Calculated properties

| compound | symmetry | system | method | remark | result | expt. |
|---|---|---|---|---|---|---|
| Sn2SbVO6 | Amm2 | - | PET-OMat-S (machine-learned potential) | without LO-TO splitting | top optical phonon 796 cm⁻¹ | - |
| CoNi₃Si₈ | Pmmm | (001) in-plane biaxial strain of -2% | PBE | - | lattice constant a 3.752 Å; lattice constant b 5.293 Å; lattice constant c 7.782 Å; density 4.940 g/cm³; mean distance to the nearest neighbour 2.309 Å; shortest distance from Si to its first shell of neighbours 2.302 Å | - |
| SnGeHf₂O₈ | Cmm2 | P = 6 GPa | PBE | - | hole mass (harmonic mean over directions) 1.872 m_e | - |
| RbPb₂Cl₅ | I4/mcm | P = 3 GPa | PBEsol | - | lattice constant a 7.813 Å; lattice constant c 12.95 Å; density 5.691 g/cm³; mean distance to the nearest neighbour 2.847 Å; mean distance from the Rb site to its 10 nearest neighbours 3.273 Å | RbPb2Cl5 (monoclinic, P21/c) at ambient pressure: density = 5.041 g/cm³ |
| SrCaTi₂O₆ | P4/mmm | - | PBEsol | - | volume 12 Å³ per atom | - |
| AgGaS2 | Pmn21 | - | PBEsol | - | volume 21 Å³ per atom | AgGaS2 (I-42d): volume = 21.15 Å³/atom (diffraction) |
| 10H-ZnS | P6₃mc | -1.2% [0001] uniaxial strain | SevenNet-0 (machine-learned potential) | - | volume 20 Å³ per atom | unstrained ZnS (10-layer polytype, P63mc): volume = 19.76 Å³/atom (diffraction) |
| CoRh | C2/m | with the lattice vectors of RuRh | PBE | - | density of states within about 0.2 eV of the Fermi level 1.613 states/eV per atom; mean Fermi velocity 2.519 10⁵ m/s; spin polarisation near the Fermi level -30.22 %; largest spin moment on one atom 1.944 μB; Drude plasma energy (mean over directions) 5.240 eV; resistivity times mean free path, ρλ (mean over directions) 6.724 10⁻¹⁶ Ω m² | - |
| GeSi₅C₅Sn | P3m1 | (0001) in-plane biaxial strain of +1% | PBE | - | lattice constant a 3.284 Å; lattice constant c 16.68 Å; density 4.177 g/cm³; mean distance to the nearest neighbour 1.956 Å; shortest distance from Ge to its first shell of neighbours 2.300 Å; longest distance from Ge to its first shell of neighbours 2.414 Å | - |
| InTe | - | sheet, +0.5% biaxial strain in its plane | HSE06 | - | ionization potential 5.8 eV | - |
| PtNiSi₂ | Pmc2₁ | - | SCAN | - | density of states within about 0.2 eV of the Fermi level 0.240 states/eV per atom | - |
| FePd₂Pt | Pmmm | - | PBE | doubtful: it includes the strain energy of another functional's geometry | energy of formation -0.1 eV per atom | - |
| Fe | Im-3m | (001) in-plane biaxial strain of -1.6% | PBEsol | - | density of states within about 0.2 eV of the Fermi level 0.931 states/eV per atom; mean Fermi velocity 4.386 10⁵ m/s; spin polarisation near the Fermi level 38.77 %; largest spin moment on one atom 2.052 μB | unstrained Fe (bcc, Im-3m): ordered moment = 2.22 μB (for Fe, polarised neutron diffraction) |
| BaSrIrO₄ | I4mm | - | PBEsol | doubtful | net moment 0.0 μB per atom | - |
| LuGa₃O₆ | R3 | - | HSE06@PBE | - | theoretical band gap 4.3 eV | - |
| Ge₇Si | Pmm2 | (100) in-plane biaxial strain of +3% | PBEsol | - | lattice constant a 3.946 Å; lattice constant b 8.237 Å; lattice constant c 5.813 Å; density 4.715 g/cm³; mean distance to the nearest neighbour 2.467 Å; shortest distance from Si to its first shell of neighbours 2.442 Å | - |